CaCo5 (space group P6/mmm) was studied in PBE, where its heat of formation equals 0.1 eV/atom.

BaCaMo2O8 (space group C2/c) was studied in DD-r2SCANH with spin-orbit coupling, where its calculated band gap equals 8.1 eV.

CuFeS2 (space group I-42d) was studied in PBE, where its density equals 4.24 g/cc, its energy above the convex hull of competing phases equals 24 meV/atom, its energy of cohesion equals 4.01 eV/atom and its N(EF) equals 0.13 per eV per atom. In the lab, CuFeS2 (I-42d) shows a density of 4.2 g/cm³.

Within r2SCAN, LaOs2Si2 (space group I4/mmm, no. 139) is found to have a density of 10.66 g/cc, an energy above the convex hull of competing phases of -114 meV/atom, an energy of cohesion of 6.63 eV/atom and a N(EF) of 0.41 per eV per atom.

KCuSe (space group P4/nmm, no. 129) was studied in r2SCAN, where its volume per atom equals 23 Å³ per atom. Experiment gives KCuSe (P63/mmc) a volume of 24.06 Å³/atom (diffraction).

Within r2SCAN+D4, α-MoCl3 (space group C2/m, no. 12) is found to have a density of 3.63 g/cc and an energy above the convex hull of competing phases of -84 meV/atom. Measurements on it find a density of 3.74 g/cm³ (α).

Within r2SCAN, CsBaF3 (space group Pnma) is found to have a volume per atom of 25 Å³ per atom.

Within r2SCAN+rVV10, La3U2Sb4 (space group P63/mcm, no. 193) is found to have a volume per atom of 30 Å³ per atom.